First-principles data

Q: What does LDA give for NiAl4 (space group R-3m)?
A: The atomic volume is 14.2 Å³ per atom.

Q: What does PBE+SOC give for Ba3Hg3As2P (space group P-6, hexagonal)?
A: The calculated electronic band gap is 0.00 eV.

Q: What does HSE06@PBE give for ordered In1.5Ga0.5O3 (space group R3, rhombohedral)?
A: The calculated electronic band gap is 2.68 eV.

Task: estimate the PBE+D3(BJ) result for gahnite (zinc aluminate) ((001) plane strained biaxially by -1.6%).
Answer: calculated electronic band gap 3.94 eV

Task: estimate the r²SCAN result for KLaRuO4 (space group I4mm, tetragonal) (under biaxial strain of +4.5% in the (001) plane, other dimensions fixed).
Answer: Fermi-level density of states 0.811 states/eV per atom, strain energy per atom 54.69 meV/atom and mean in-plane stress σ∥ (positive = tensile) 12.15 GPa

Q: What does BLYP give for Sr2CoWO6 (strontium cobalt tungstate) (space group I4/m, tetragonal)?
A: The maximum spin magnetic moment on a single atom is 2.520 μ_B.
In the lab, Sr2CoWO6 (P21/c) shows an ordered moment of 2.35 μB (powder, for Co, 4 K, neutron diffraction).

Q: What does rSCAN give for ordered Sn0.75Si0.25C (space group Amm2, orthorhombic) (Imm2 ordered phase) (remark: doubtful: it includes the strain energy of another functional's geometry)?
A: The ΔEf is 0.55 eV/atom.

Q: What does GGA-PBE give for ordered Cd0.25Hg0.25Zn0.5Se (space group P3m1, trigonal) ((11-20) plane strained biaxially by -1%)?
A: The atomic volume is 26.6 Å³ per atom.

Q: What does HSEsol give for rock-salt cadmium sulfide (space group Fm-3m, cubic)?
A: The calculated direct band gap is 2.502 eV.
In the lab, CdS (P63mc) shows a band gap of 2.4 eV (295 K).

Task: estimate the GGA-PBE result for TaNbO5 (space group I4mm, tetragonal).
Answer: atomic volume 19.1 Å³ per atom

Task: estimate the GGA-PBE result for an ultrathin sheet of TaSe2 (tantalum diselenide) (remark: doubtful: it includes the strain energy of another functional's geometry).
Answer: ΔEf -0.80 eV/atom

Q: What does GGA-PBEsol give for TiTa (space group Pmmn, orthorhombic)?
A: The density of states within about 0.4 eV of the Fermi energy is 1.256 states/eV per atom.

Q: What does PBEsol+U give for AuCrO2 (space group C2/m)?
A: The electron effective mass m* is 0.79 m_e.

Q: What does PET-OMAD-S (machine-learned potential) give for ordered Hf0.5Zr0.5N (space group P4/mmm, tetragonal) ((100) plane strained biaxially by +2%)?
A: The strain energy per atom is 13.08 meV/atom and the mean in-plane stress σ∥ (positive = tensile) is 8.690 GPa.

Task: estimate the MACE-MPA-0 (machine-learned potential) result for AgPtAu2 (space group P-6m2).
Answer: compression modulus 136 GPa

Task: estimate the AM05 result for Hf2Ag (space group I4/mmm, tetragonal).
Answer: density of states within about 0.2 eV of the Fermi energy 0.410 states/eV per atom and average vF 4.758 10⁵ m/s

Q: What does LDA give for an ultrathin sheet of WReS4?
A: The work function is 4.48 eV.

Task: estimate the GGA-PBEsol result for Hf2GeSn (space group R3m).
Answer: C13 90.76 GPa, C33 183.0 GPa, C44 76.94 GPa, Voigt-Reuss-Hill Poisson ratio ν_VRH 0.320, polycrystalline longitudinal sound velocity 3.801 km/s and vt (polycrystal) 1.957 km/s

Q: What does r²SCAN give for NaBiTi2O6 (space group C2/m) (+2% biaxial strain in the (100) plane)?
A: The strain energy per atom is 5.404 meV/atom and the mean in-plane stress σ∥ (positive = tensile) is 2.988 GPa.

Task: estimate the GGA-PBE result for ordered Sc0.8In0.2N (space group I4/mmm, tetragonal).
Answer: calculated direct band gap 0.255 eV

Q: What does GGA-PBEsol give for ordered Mg0.5Cd0.25Zn0.25O (space group R-3m, rhombohedral)?
A: The G_Hill is 76.34 GPa, the isotropic Young's modulus in the Voigt–Reuss–Hill (VRH) scheme is 197.8 GPa, the C11 is 271.7 GPa, the C12 is 106.4 GPa and the C13 is 98.75 GPa.

Q: What does r²SCAN give for MgScGaO4 (space group R3m, rhombohedral) ((0001) plane strained biaxially by -1.5%) (remark: doubtful)?
A: The reciprocal of the direction-averaged inverse hole effective mass is 1.503 m_e.

Task: estimate the GGA-PBE result for InBi (space group P4/nmm) (+2.4% uniaxial strain along [001], other dimensions held).
Answer: frequency of the lowest Γ-point optical mode (negative values denote imaginary frequencies) 39.59 cm-1

Task: estimate the rSCAN result for sulvanite-type Cu3TaSe4 (space group P-43m).
Answer: electron effective mass m* 1.05 m_e